According to r2SCANh, ZrMoO5 [Pnma] (remark: without LO-TO splitting) has a top zone-centre optical mode of 996 1/cm.

According to Ziman's formula (on r2SCAN's electron-phonon coupling, with PBEsol's spin-orbit correction), Sr3Hg2 [No. 127] has a d ln ρ_e-ph/dT at T = 300 K (r2SCAN, SOC-corrected where applicable) of 0.337 % per K.

At the r2SCAN meta-GGA level, Ba2MnO3 [No. 15] shows a mean atomic volume of 17.4 Å^3/atom. In the lab, Ba2MnO3 (Cc) shows a volume of 17.88 Å³/atom (diffraction).

According to HSE06 hybrid DFT, Ca5Bi3O [No. 69] has a heat of formation of -1.44 eV/atom.

According to r2SCAN meta-GGA, the (101) surface of Cu2GaBS4 [No. 82] has a surface energy γ of 0.49 J/m2.

According to r2SCAN+U+rVV10, NiSb2O4 [No. 135] has a heat of formation of -1.43 eV/atom.

At the r2SCAN meta-GGA level, YbCuAs2 [No. 129] (remark: the magnetic order is undecided) shows a net magnetization of 0.00 μB/atom.

According to isotropic Eliashberg theory in r2SCAN, beta′-AgZn [Pm-3m] has an isotropic Eliashberg T_c (r2SCAN, SOC-corrected where applicable) of 0.1 K.

According to a photodiode's simulation (drift-diffusion, with HSE06's gap and AMSET on r2SCAN's bands), FePS [No. 14] (wavelength: 850, thickness: 800, diameter: 10, bias: 2.8, gap: HSE06, bands: semilocal) (remark: for evenly absorbed light, since the calculation absorbs none) has a photodiode 3 dB bandwidth of 12.08 GHz and a saturation current density J_sat of 9720.4 A/cm².

At the GGA-PBEsol level, the (102) surface of Co2ZnSi [No. 123] (no spin) shows a surface energy γ of 2.05 J/m2.

At the at 0 K, r2SCAN level, Ag2MgGeS4 [No. 82] shows a largest component of the clamped Pockels tensor of 2.95 pm/V, a maximum clamped electro-optic figure of merit n³r/ε (ε along the field) of 4.94 pm/V and a highest clamped EO figure of merit n³r of 40.3 pm/V.

According to strained cells' levels (r2SCAN, without spin-orbit coupling), Cd5TeS4 [No. 119] has a conduction-band deformation potential of 3.9 eV.

According to r2SCAN+rVV10, ZrBi2 [No. 139] has a rigidity modulus of 49 GPa and a tensile modulus of 122 GPa.

At the G₀W₀@r2SCAN level, LaBN2 [No. 2] shows a theoretical minimum direct gap minus fundamental gap from G0W0, excluding exciton binding of 0.22 eV.

At the r2SCAN meta-GGA level, Y3CoO6 [No. 148] shows a net magnetization of 0.00 μB/atom.

According to strained cells' stresses (r2SCAN+U), Cu2Zn3(AsO4)4 [No. 1] has a P-wave modulus (AMSET input) of 87 GPa.